DFT results

According to DFT-r2SCAN, Zn8TeSe7 in F-43m has an average volume per atom of 23.4 Å3/atom. At the DFT-r2SCAN level, AlV4C3 MAX phase shows a current spin polarization P (majority minus minority) of 0.00 %, a smallest unscreened plasma frequency for any polarisation direction of 1.56 eV, a largest plasma energy ħω_p along any direction of 2.88 eV, a ρλ of 21.8 10⁻¹⁶ Ω m², a resistivity–mean free path product along the most favorable axis of 17.3 10⁻¹⁶ Ω m² and a ρλ along the worst axis of 45.1 10⁻¹⁶ Ω m². At the DFT-r2SCAN level, CaGe4O9(100) surface in C2 shows a valence band maximum below the vacuum level of 7.43 eV. According to DFT-r2SCAN, Ba3Si2B6O16 in P-1 has a density ρ of 4.22 g/cm^3, a signed distance to the hull of all other phases (positive above) of -18 meV per atom and a cohesion energy of 6.60 eV/atom. According to r²SCAN+D4, ZrS3 in P2_1/m has a shear modulus of 24 GPa and a tensile modulus of 60 GPa. At the HSE06, of the electrons alone, at long wavelengths level, Ca2WO5 in P21/c shows a birefringence Δn of 0.034 and a refraction index of 1.977. At the r²SCAN with spin-orbit coupling level, Cd4RbAs3 in R-3m shows a signed inversion gap at the r2SCAN level (positive if normal, negative if inverted) of -0.21 eV. At the DFT-r2SCAN level, In3RuY4 in Im-3m shows an average volume per atom of 24.6 Å3/atom. At the r²SCAN+U level, Mn3Al2Si3O12 in Ia-3d shows an average volume per atom of 9.8 Å3/atom. In experiments on Mn3Al2Si3O12 (Ia-3d), the volume is 9.79 Å³/atom (261 K, diffraction). At the r²SCAN+DMFT at 600 K with a fixed double counting level, Mn5GeSi2 in Amm2 shows a T_vis of a 10 nm metal film from DMFT of 31 %, an energy gap of the paramagnetic phase in the DMFT optical-response calculation of 0.0 eV, a ratio of DMFT to DFT optical spectral weight up to 0.5 eV of 101 %, an absorption coefficient at a wavelength of 5000 nm from dynamical mean-field theory of 24.6 per μm, a DMFT reflectance at 5000 nm of 82 % and a solar absorptance αs of a planar surface (DMFT) of 48 %. According to strained cells' levels (r²SCAN, without spin-orbit coupling), MoGa2O6 in P4_2/mnm (temperature: 900, bands: hse06, carriers: holes, doping: 19) has a hole deformation potential Ξh of 0.6 eV. At the DFT-r2SCAN level, Mo2Si in P-31m shows a logarithmic average phonon frequency ω_log in r2SCAN of 15.0 meV, an intrinsic London penetration depth calculated with r²SCAN of 72 nm, a r2SCAN superconducting coherence length in the clean limit of 2116 nm and a r2SCAN product λ⟨ω²⟩ of EPC constant and mean square phonon frequency of 188 meV². According to DFT-r2SCAN, Cu4ZrSi2 in P4_2/mnm has a ρph(300 K) along the best-conducting direction (r2SCAN) of 20.50 μΩ-cm, a r2SCAN electrical resistivity anisotropy ratio (max/min) of 1.06, a ρph(77 K) from Ziman's formula with r2SCAN of 2.79 μΩ-cm, a temperature coefficient of the phonon-limited resistivity at 300 K in r2SCAN of 0.381 % per K, a Drude relaxation time at 300 K (r2SCAN) of 14.3 fs and a r2SCAN plasma frequency of 4.02 eV. At the r²SCAN+U+rVV10 level, Mn3Ni2O8 in C2/m shows a shear modulus of 81 GPa and a tensile modulus of 209 GPa. At the r²SCANh level, HgCs2SiTe4 in I-42m shows an ε(0) of 9.4. According to Boltzmann equation in r²SCAN, ordered Mg0.75Zn0.25S in P-43m has a coherence fraction κC/(κP + κC) at 300 K from r2SCAN BTE calculations of 1.53 %, a κph anisotropy ratio (max/min, 300 K, r2SCAN-BTE) of 1.00, a lattice thermal conductivity along the least conductive direction at 300 K (BTE, r2SCAN) of 17.73 W/(m·K), a r2SCAN BTE mode-averaged phonon linewidth normalized by frequency at 300 K of 0.77 % and an isotropic average of the lattice thermal conductivity at 300 K at the r2SCAN level of 17.7 W/(m·K). According to DFT-PBEsol, Al5Ti2Sc in P4/mmm has a net magnetic moment μ of 0.00 Bohr magnetons per atom. According to r²SCAN+U, the (110) surface of BaMgCrF7 in P21/c has an E_surf of 0.62 J/m^2. At the DFT-r2SCAN level, Na3GeTe3(011) surface in P2_1/c shows an E_surf of 0.22 J/m^2. According to r²SCAN+U, Li4Ti5O12 in C2/c has an E_form of -3.05 eV/atom. At the DFT-r2SCAN level, the (11-28) surface of Dy2NiAs2 in P63/mmc (no spin) shows an E_surf of 1.23 J/m^2. At the r²SCAN+rVV10 level, TiOF in P4/mmm shows a calculated energy gap of 0.00 eV. At the DFT-r2SCAN level, Zn2Mg4Ca in P4_2/mnm shows a net magnetic moment μ of 0.00 Bohr magnetons per atom. According to r²SCAN+rVV10, Ag2HgSiS4 in Pmn21 has an average volume per atom of 22.0 Å3/atom.